Computed values

WMo₂S₆ (#8), +1.5% uniaxial strain along [010], other dimensions held
functional: PBE+D3(BJ)
mean NN distance: 2.400 angstrom
minimum first-shell distance around W: 2.397 angstrom
maximum first-shell bond length around tungsten: 2.413 angstrom

TiSi₅N₈ (#216)
functional: WC
effective mass of electrons: 1.43 m₀

Mn₂VSbSe₅, 2D slab
functional: MS2
magnetic moment per atom: 1.32 Bohr magnetons per atom

LuPb2TaO6 (P4/mmm)
functional: CHGNet 0.3.0 (machine-learned potential)
lowest optical-branch frequency at the BZ center (negative for an imaginary mode): -201.0 cm^-1

KCoZn₃F₉ (#9)
functional: PBE+U
magnetic moment per atom: 0.21 Bohr magnetons per atom

In2Te3 (R-3m)
functional: PBE+D3(BJ)
density of states N(E) averaged over approximately EF ± 0.2 eV: 0.286 states/eV per atom

CdPbSeTe (#160)
functional: PBE
average volume per atom: 29.3 Å^3/atom

Ca2BiTaO6 (P4/mmm), on the lattice of Sr2BiTaO6
functional: PBE
remark: doubtful
density of states N(E) averaged over approximately EF ± 0.2 eV: 0.111 states/eV per atom

Y2GaAlO6 (P-6m2)
functional: mBJ
effective mass of electrons: 0.58 m₀

FeTaO4 (P21/c)
functional: AM05
max. atomic spin moment ms: 3.840 Bohr magnetons
experiment: FeTaO4 (P42/mnm): ordered moment = 2.96 μB (for Fe, 77 K)

MgZn₂Te₃ (#8)
functional: r2SCAN
lattice parameter a: 16.36 angstrom
unit cell dimension b: 4.393 angstrom
lattice constant c: 10.52 angstrom
calculated density: 4.913 g/cm3
mean NN distance: 2.672 angstrom
∠(a, c) of the conventional cell: 105.9 °

TiPt₃SSe₇ (#6)
functional: optB88-vdW
calculated VBM–CBM gap: 0.00 eV

CsTiICl₂ (#123), -0.75% uniaxial strain along [100]
functional: LDA (VWN)
magnetic moment per atom: 0.40 Bohr magnetons per atom

rock-salt ScN (#225)
functional: r2SCAN
polycrystalline shear modulus in the Voigt-Reuss-Hill approximation: 168.2 GPa
Young's modulus (Voigt–Reuss–Hill average): 399.6 GPa
second-order elastic constant C12: 110.6 GPa
second-order elastic constant C44: 178.0 GPa
ν (Hill average): 0.188

Zr₂SiN₄ (#74), on the lattice of Ge2SiN4
functional: PBE
density of states N(E) averaged over approximately EF ± 0.4 eV: 0.044 states/eV per atom

TiTaSi4 (F222)
functional: PET-OMat-S (machine-learned potential)
heat of formation: -0.52 eV/atom

WTiSSe₃ (#156)
functional: optB88-vdW
calculated VBM–CBM gap: 0.00 eV

Hf₂Ti₃N₅ (#166), +1% uniaxial strain along [11-20]
functional: PBE
density of states N(E) averaged over approximately EF ± 0.2 eV: 0.396 states/eV per atom
elastic strain energy: 1.240 meV per atom
stress along the uniaxial loading direction (positive for tension): 3.907 GPa

Nb2CN (P4/mmm)
functional: r2SCAN
density of states N(E) averaged over approximately EF ± 0.2 eV: 0.428 states/eV per atom
average band velocity magnitude at EF: 8.201 10⁵ m/s

Ruddlesden-Popper Sr₂ZrO₄ (#139), at 8 GPa
functional: PBEsol
remark: doubtful
harmonic mean of the directional hole effective masses: 1.462 m₀

CuCd3Zn2O6 (P3m1)
functional: MACE-MPA-0 (machine-learned potential)
average volume per atom: 14.5 Å^3/atom

SrSnTi₂Se₆ (#123)
functional: PBE
lattice parameter a: 5.008 angstrom
lattice constant c: 10.00 angstrom
calculated density: 5.136 g/cm3
mean NN distance: 2.705 angstrom
minimum first-shell distance around Sr: 3.541 angstrom
maximum first-shell bond length around strontium: 3.585 angstrom

BN (#194), +3.6% biaxial strain in the (0001) plane, other dimensions held
functional: GW (G0W0 from PBEsol)
calculated direct gap Eg,dir: 4.846 eV
experiment: BN (hexagonal (layered), P63/mmc): smallest direct gap = 6.42 eV (film, 300 K, photocurrent excitation spectroscopy)

ZrNiH2 (Cmmm)
functional: PBEsol
density of states N(E) averaged over approximately EF ± 0.2 eV: 0.452 states/eV per atom